tetragonal Tl2NiBr5 (I4mm) | HSE06 hybrid DFT | largest on-site spin moment: 1.149 μ_B
trigonal MgO (P3m1) | r2SCAN meta-GGA | V/N: 11.8 Å³/atom [experiment: MgO (Fm-3m): volume = 9.44 Å³/atom (diffraction)]
TaW2C2 (Immm) | DFT-LDA | ΔH_f: -0.23 eV atom⁻¹
AlNb2C2 (Immm), on the lattice of ZrNb2C2 | HSEsol+SOC | computed band-gap energy: 0.00 eV
rhombohedral FrOsF6 (R-3m) | DFT-LDA | magnetic moment: 0.38 μB per atom
TaNi2 (Fd-3m) | HSE06 hybrid DFT | computed band-gap energy: 0.00 eV
tetragonal Be4CdS5 (I-4m2) | DFT (PBEsol) (remark: without LO-TO splitting) | top zone-centre optical mode: 635 1/cm
tetragonal Ba2Sr2Mg4SiGe3 (I4mm) | DFT (PBEsol) | ΔH_f: -0.54 eV atom⁻¹
cubic CsLiSO4 (F-43m) | HSE06 hybrid DFT | computed band-gap energy: 7.08 eV
hexagonal ScAgGa (P-6m2) | vdW-DF3-opt1 | V/N: 17.9 Å³/atom
trigonal Ba2SrAs2 (P-3m1), (0001) biaxial strain, ε = -1.5% | r2SCAN meta-GGA (remark: without LO-TO splitting) | top zone-centre optical mode: 150 1/cm
tetragonal IrPt (I41/amd) | LAK | DOS within ~0.2 eV of E_F: 1.142 states/eV per atom | mean magnitude of the group velocity on the Fermi surface: 4.438 10⁵ m/s
monoclinic HgCN2 (P21/c), +2.4% axial strain in the [001] direction | HSE06 hybrid DFT | computed band-gap energy: 3.25 eV
orthorhombic Ga2AlN3 (Cmc21) | PBEsol+D3 (remark: doubtful: it includes the strain energy of another functional's geometry) | ΔH_f: -1.14 eV atom⁻¹
orthorhombic LuAl2N3 (Imm2) | r2SCAN meta-GGA | V/N: 12.2 Å³/atom
tetragonal Sr2IrH5 (I4mm), +3.6% axial strain in the [001] direction | GW (G₀W₀@HSE06) | computed band-gap energy: 1.97 eV
Cs2CuPbF6 (Fm-3m), on the lattice of Cs2AgPbF6 | TM (remark: doubtful: the cell isn't fully relaxed) | DOS within ~0.2 eV of E_F: 0.388 states/eV per atom | electron spin polarization in an energy window around E_F: -99.97 % | largest on-site spin moment: 0.709 μ_B
hexagonal Ti3Rh3Ni2B (P-62m) | DFT (PBEsol) | elastic Debye temperature θ_D: 513.1 K
hexagonal Ag2LaZn3 (P6/mmm) | DFT (PBEsol) | bulk modulus B: 90 GPa
chalcopyrite CdSnAs2, +1% axial strain in the [110] direction | r2SCAN meta-GGA | avg. transverse strain ε_T: -0.295 %
rhombohedral ZnLaLuSiO6 (R3) | r2SCAN meta-GGA | static relative permittivity: 20.7
monoclinic Sn2S2SeTe (Pm) | r2SCAN+D3(BJ) | V/N: 26.2 Å³/atom
monoclinic Cs3Rb3H3BrCl2 (Cm) | r2SCAN meta-GGA | mean nearest-neighbour (NN) distance of chlorine for a coordination number of 6: 3.382 angstrom | mean nearest-neighbour (NN) distance of bromine for a coordination number of 6: 3.471 angstrom
monoclinic CaSb2S3O (Cm) | r2SCAN meta-GGA | ΔH_f: -1.10 eV atom⁻¹
orthorhombic InAl (Cmcm) | HSE06 hybrid DFT | mean magnitude of the group velocity on the Fermi surface: 11.75 10⁵ m/s
rhombohedral LiZnAs (R-3m) | rVV10 (remark: doubtful: the cell is unstable against strain in DFT) | elastic stiffness coefficient c11: 117.8 GPa | elastic stiffness coefficient c12: 27.68 GPa | elastic stiffness coefficient c13: 1.13 GPa | elastic stiffness coefficient c33: 29.92 GPa | elastic stiffness coefficient c44: -13.54 GPa
orthorhombic PtGeTe (Pmn21) | DFT (PBEsol) | lowest optical phonon frequency at Γ (imaginary shown as negative): 79.37 1/cm | EPC constant λ: 0.095 | electron mean free path at 300 K: 30.28 nm
tetragonal Zn3SnTe4 (I-42m) | DFT (PBEsol) | V/N: 31.6 Å³/atom
tetragonal La2NiAs2 (I4/mmm) | r2SCAN meta-GGA | V/N: 26.7 Å³/atom
Au, -3% axial strain in the [001] direction | OFR2 | ρ_0λ within the basal plane: 8.318 10⁻¹⁶ Ω m² | ρ_0 × λ (∥ c): 8.552 10⁻¹⁶ Ω m²
monoclinic Na2TlInBr4 (P2/m), +3% strain along the [100] axis, no transverse cell relaxation | DFT (PBEsol) | computed minimum direct energy gap: 2.394 eV
rhombohedral La2CoSn (R3m) | vdW-DF3-opt1 | V/N: 24.6 Å³/atom